Simulation summary

Mn4CoAl5 in P4/mmm, +0.5% biaxial strain in the (001) plane
functional: r2SCAN meta-GGA
magnetic moment per atom: 1.05 μ_B/atom

CsAgO in I4/mmm
functional: HSE06 hybrid DFT
mass density: 5.117 g/cm3
mean nearest-neighbour (NN) spacing: 2.374 Å
a: 10.36 Å
lattice constant c: 6.213 Å
mean bond length between the Ag site and its 2 nearest neighbours: 2.053 Å
experiment: a = 10.243, c = 6.168 Å (diffraction); CsAgO (KAgO type, I-4): density 5.26 g/cm³ (X-ray density)

CdAuCaGe2 in I-4m2, constrained to the BaAuCdGe2 lattice
functional: r2SCAN meta-GGA
mean nearest-neighbour (NN) spacing: 2.804 Å
mean bond length between the Ca site and its 16 nearest neighbours: 3.552 Å

NbW in Cmme
functional: AM05
remark: doubtful: it includes the strain energy of another functional's geometry
formation enthalpy: -0.04 eV atom⁻¹

ScTi2N in R-3m
functional: PBEsol+SOC
electronic DOS in a window of about ±0.2 eV centered on the Fermi energy: 1.163 states/eV per atom

In2Al2PAs3 in Cmm2, +1.5% biaxial strain in the (001) plane
functional: mBEEF
atomic volume: 25.2 A^3/atom

Ti2CrIr2CuGa2 in P-4m2, +0.5% uniaxial strain along [100]
functional: r2SCAN meta-GGA
electronic DOS in a window of about ±0.2 eV centered on the Fermi energy: 0.418 states/eV per atom
spin polarization near the Fermi level: -25.42 %
maximum local spin moment: 2.040 Bohr magnetons

Be2Br3I in Cm
functional: MACE-MPA-0+D3(BJ) (machine-learned potential)
bulk modulus K: 10 GPa